In experiments on unstrained MgTiO3 (R-3), the volume is 10.25 Å³/atom (diffraction). At the PBEsol level, geikielite (MgTiO3) (uniaxially strained by -1% along [11-20]) shows a volume per atom of 10 Å3/atom.
According to PBEsol, Ru3Ga [I4/mmm, #139] has a calculated energy band gap of 0.0 eV.
At the optB86b-vdW level, GeSi3O8 [P-4, #81] (remark: doubtful: it includes the strain energy of another functional's geometry) shows a heat of formation of -2.6 eV per atom.
According to RPBE, Co2CuAg [P3m1, #156] (remark: doubtful: it includes the strain energy of another functional's geometry) has a heat of formation of 0.2 eV per atom.